Simulation summary

Crystal & Space group & Case & Method & Remark & Result & measured \\
\hline
Ba2Fe2O9SnSr & P-3m1, trigonal & - & DFT (PBEsol) & - & electronic DOS in a window of about ±0.4 eV centered on the Fermi energy 0.218 states/eV per atom; spin polarization near EF -16.65 %; polycrystalline shear modulus in the Voigt-Reuss-Hill approximation 89.93 GPa; Young's modulus E in the Hill approximation 225.7 GPa; second-order elastic constant C11 281.8 GPa; second-order elastic constant C12 93.74 GPa & - \\
Pb3Se4Sn & P4/mmm, tetragonal & (110) facet, d_slab = 6.1 Å & r2SCAN meta-GGA & - & electron affinity χ 2.93 eV & - \\
PbSe2Sr & P4/mmm, tetragonal & Bi substitutional on Pb, site fraction 1/8 & r2SCAN meta-GGA & - & lattice constant a 4.399 Å; c 6.238 Å; mean dopant-site bond length (CN = 6) 3.058 Å; relative change in volume per atom -0.221 % & - \\
I4InLiO12 & P-1, triclinic & freestanding sheet, N = 2 layers & rVV10 & - & theoretical band gap 2.98 eV & bulk I4InLiO12 (P-1): band gap = 4.27 eV (optical diffuse reflectance) \\
KTi3O6 & P21/m & - & SevenNet-0 (machine-learned potential) & - & polycrystalline shear modulus in the Voigt-Reuss-Hill approximation 45.94 GPa; Young's modulus E in the Hill approximation 117.8 GPa; Poisson's ratio νH in the Hill approximation 0.282; longitudinal sound velocity vl (polycrystalline) 6.370 km s⁻¹; vt (polycrystal) 3.510 km s⁻¹; Debye temperature ΘD from the average sound velocity 503.0 K & - \\
ScTeY & P4/nmm, tetragonal & - & DFT-LDA & - & electronic DOS in a window of about ±0.4 eV centered on the Fermi energy 0.861 states/eV per atom & - \\
AsCoHfZr & P21/m, monoclinic & (100) facet, d_slab = 9.9 Å & HISS & - & electronic DOS in a window of about ±0.2 eV centered on the Fermi energy 0.478 states/eV per atom & - \\
CoFe4Ni2 & Fmm2, orthorhombic & - & r2SCAN meta-GGA & - & magnetization M 2.01 μ_B/atom & - \\
Al5As3InSb3 & P3m1, trigonal & neutral Al antisite on the Sb site (site 3 of 3), 36 atoms per supercell & DFT (PBEsol) & doubtful: the moment doesn't fit the electron count, so bands are partly filled on this k-mesh & theoretical HOMO-LUMO energy gap ΔEHL 0.000 eV & - \\
AuCaGa2Zn & Imm2, orthorhombic & neutral vacant Ga site (5-fold site), 25 atoms per supercell & HSE06 hybrid DFT & - & electronic DOS in a window of about ±0.4 eV centered on the Fermi energy 0.344 states/eV per atom & - \\
rock-salt KBr & Fm-3m & (001) surface, 16.4 Å film & DFT-LDA & doubtful: it includes the strain energy of another functional's geometry & E_surf 0.17 J m⁻² & - \\
I2OTa & C2/m, monoclinic & - & HSE06+D3 & - & theoretical Eg (direct) 1.884 eV & - \\
AuV & P21/m, monoclinic & (100) facet, d_slab = 5.5 Å & r2SCAN meta-GGA & - & workfunction 4.32 eV & - \\
BiFeSbSc3Ti3 & P-6, hexagonal & - & PET-OMat-S (machine-learned potential) & - & polycrystalline shear modulus in the Voigt-Reuss-Hill approximation 40.33 GPa; Young's modulus E in the Hill approximation 104.9 GPa; highest phonon frequency at q = 0 for the cell used in the calculation 274.8 cm⁻¹; Poisson's ratio νH in the Hill approximation 0.300; longitudinal sound velocity vl (polycrystalline) 4.825 km s⁻¹; vt (polycrystal) 2.578 km s⁻¹ & - \\
C5HfTa4 & I4/m, tetragonal & (001) facet, d_slab = 6.7 Å & r2SCAN meta-GGA & doubtful & electronic DOS in a window of about ±0.2 eV centered on the Fermi energy 0.277 states/eV per atom & - \\
Nb2Se & P4/nmm & - & rVV10 & - & electronic DOS in a window of about ±0.4 eV centered on the Fermi energy 0.656 states/eV per atom & - \\
NaO7P2Sc & C2, monoclinic & - & r2SCAN meta-GGA & doubtful & effective mass of electrons 3.15 m_e & - \\
AuCuMg3PdY3 & P3, trigonal & neutral vacant Y site, 27 atoms per supercell & r²SCAN+SOC & doubtful: the average over energy may be far from the value at the Fermi level itself, and can even change the other way & electronic DOS in a window of about ±0.4 eV centered on the Fermi energy 0.697 states/eV per atom & - \\
Br5ClCs2Ir & I4mm, tetragonal & (100) facet, d_slab = 7.4 Å & MACE-MPA-0 (machine-learned potential) & - & E_surf 0.08 J m⁻² & - \\
Ca3MgN & Pm-3m, cubic & O substitutional on N, site fraction 1/7 & r2SCAN meta-GGA & - & lattice constant a 4.995 Å; mean dopant-site bond length (CN = 6) 2.538 Å; relative change in volume per atom -0.323 % & - \\
D022 NbPd3 & I4/mmm, tetragonal & Pt substitutional on Pd (site 1 of 2), site fraction 1/27 & r2SCAN meta-GGA & - & electronic DOS in a window of about ±0.4 eV centered on the Fermi energy 0.477 states/eV per atom & - \\
Co2Fe13Pt & P4/mmm, tetragonal & - & DFT-LDA & - & electronic DOS in a window of about ±0.4 eV centered on the Fermi energy 0.925 states/eV per atom; spin polarization near EF -4.86 %; maximum atom-resolved spin moment 2.539 μ_B & - \\
wurtz-stannite AgCd2GaS4 & - & O substitutional on S (site 3 of 3), site fraction 1/16 & HISS & - & theoretical largest Eg near the Fermi energy 2.650 eV; theoretical HOMO-LUMO energy gap ΔEHL 2.650 eV & undoped AgCd2GaS4 (Pmn21): band gap = 2.28 eV (single crystal, 297 K, optical absorption edge) \\
Ag2As2CaLi2 & R-3m, rhombohedral & neutral vacant Ag site, 28 atoms per supercell & DFT (PBEsol) & - & electronic DOS in a window of about ±0.4 eV centered on the Fermi energy 0.138 states/eV per atom & - \\
C6NbZr5 & C2/m, monoclinic & (010) facet, d_slab = 4.9 Å & DFT (PBEsol) & - & workfunction 3.34 eV & - \\
AuCd2GaO4 & Aem2, orthorhombic & - & DFT (PBEsol) & - & electronic DOS in a window of about ±0.4 eV centered on the Fermi energy 0.233 states/eV per atom & - \\
Ti3Mn8Al & P3m1 & V substituting for Ti (next to 3 Al, 12 Mn and 1 Ti), 1 in 9 & r2SCAN meta-GGA & - & substitution energy E_sub 0.56 eV & - \\
CeAgCd2 & Fm-3m & (110) surface, 5.0 Å film & MVS & - & magnetization M 0.27 μ_B/atom & - \\
Cs2H6InNa & Fm-3m, cubic & Sr substitutional on Cs, site fraction 1/8 & DFT-LDA & doubtful & net μ_spin per cell 0.000 μ_B; maximum atom-resolved spin moment 0.000 μ_B & - \\
Co3Al4 & R3m & (11-20) surface, 5.4 Å film & DFT (PBEsol) & - & electronic DOS in a window of about ±0.2 eV centered on the Fermi energy 0.849 states/eV per atom; spin polarization near EF -46.45 %; maximum atom-resolved spin moment 1.560 μ_B & - \\
Ni3PtSi4 & P21/m, monoclinic & (010) facet, d_slab = 5.1 Å & HSE06 hybrid DFT & - & workfunction 4.63 eV & - \\
PtRu5 & P-6m2, hexagonal & (11-20) facet, d_slab = 8.1 Å & r²SCAN+SOC & doubtful: it includes the strain energy of another functional's geometry & E_surf 3.29 J m⁻² & - \\